Simulation summary

Calculations on ScAl<sub>3</sub>N<sub>4</sub> [P3m1] (-1% isotropic strain within the (0001) plane) with HSE yield a calculated smallest direct gap of 4.180 eV. With HSE06+D3(BJ), we obtain for WSTe [R3m] (-1.5% isotropic strain within the (0001) plane) a calculated smallest direct gap of 2.024 eV. In experiments on unstrained Cu2SiS3 (Cc), the band gap is 2.56 eV (powder). Calculations on Cu2SiS3 [Cmc21] (+1.5% biaxial strain in the (010) plane) with LDA yield a calculated smallest direct gap of 1.275 eV. Calculations on Mg<sub>4</sub>CdZnO<sub>6</sub> [P-3m1] with M06-HF yield a calculated smallest direct gap of 11.64 eV. Calculations on GaAl2As3 [Imm2] (at 3 GPa) with r²SCAN yield a calculated smallest direct gap of 2.079 eV. With HSE, we obtain for CaInI3 [Cmcm] a calculated smallest direct gap of 3.798 eV. Calculations on ScIn<sub>2</sub>N<sub>3</sub> [P-3m1] (-0.5% isotropic strain within the (0001) plane) with GW (G₀W₀@HSE06) yield a calculated smallest direct gap of 2.292 eV. With PBEsol0, we obtain for Cs<sub>2</sub>TeO<sub>4</sub> [I4/mmm] a calculated smallest direct gap of 4.258 eV. Calculations on MgZn3S3Se [Amm2] with PBEsol0 yield a calculated smallest direct gap of 3.690 eV. With HSE, we obtain for Cd<sub>3</sub>HgS<sub>2</sub>Se<sub>2</sub> [R3m] a calculated smallest direct gap of 0.980 eV. When unstrained ZnS (4H, P63mc) is measured, the band gap is 3.85 eV. With r²SCAN, we obtain for 4H-ZnS [P6<sub>3</sub>mc] (uniaxial strain ∥ [0001]: +1.6%, transverse dimensions constant) a calculated smallest direct gap of 2.637 eV. With SOGGA, we obtain for Mg2CuAlSe4 [I-42m] (+3% biaxial strain in the (100) plane) a calculated smallest direct gap of 1.287 eV. Calculations on BeLiVO<sub>4</sub> [I-4] with r²SCAN yield a calculated smallest direct gap of 4.088 eV. Calculations on KNbO3 [P4mm] (-3% uniaxial strain along [001]) with rSCAN yield a calculated smallest direct gap of 2.862 eV. Calculations on Ag<sub>2</sub>ZnSnS<sub>4</sub> [I-42m] (under biaxial strain of +1.5% in the (001) plane, other dimensions fixed) with r2SCAN+rVV10 yield a calculated smallest direct gap of 0.594 eV. With r2SCAN0, we obtain for Cd<sub>3</sub>HgSe<sub>4</sub> [R3m] a calculated smallest direct gap of 1.750 eV. With B3PW91, we obtain for NaLiBe<sub>2</sub>P<sub>2</sub> [P-3m1] a calculated smallest direct gap of 3.187 eV. With LDA, we obtain for AgHSe [Aem2] (+3% isotropic strain within the (100) plane) a calculated smallest direct gap of 1.536 eV. With HSE, we obtain for Ag<sub>2</sub>SiS<sub>3</sub> [Cc] a calculated smallest direct gap of 2.528 eV, a Voigt–Reuss–Hill shear modulus of 16.42 GPa, a Young's modulus E in the Hill approximation of 44.63 GPa, a ν (Hill average) of 0.359, a v<sub>L</sub> (polycrystal) of 4.132 km s⁻¹ and a transverse acoustic velocity v<sub>T</sub> in polycrystalline form of 1.938 km s⁻¹. Calculations on Cd<sub>4</sub>ZnSe<sub>2</sub>Te<sub>3</sub> [R3m] with GGA-PBEsol (remark: doubtful: the gap is so narrow that the bands may be crossed or inverted) yield a calculated smallest direct gap of 0.099 eV. With GGA-PBEsol, we obtain for CsBe<sub>4</sub>As<sub>3</sub> [P4/mmm] a calculated smallest direct gap of 0.634 eV. Calculations on Ge3SSeTe [Cm, no. 8] with SOGGA11-X yield a calculated smallest direct gap of 1.910 eV. With HSE, we obtain for Rb3AsSe4 [I-43m] a calculated smallest direct gap of 2.513 eV. With HSE, we obtain for ScAlN2 [P3m1] (-2.25% uniaxial strain along [11-20], other dimensions held) a calculated smallest direct gap of 4.391 eV.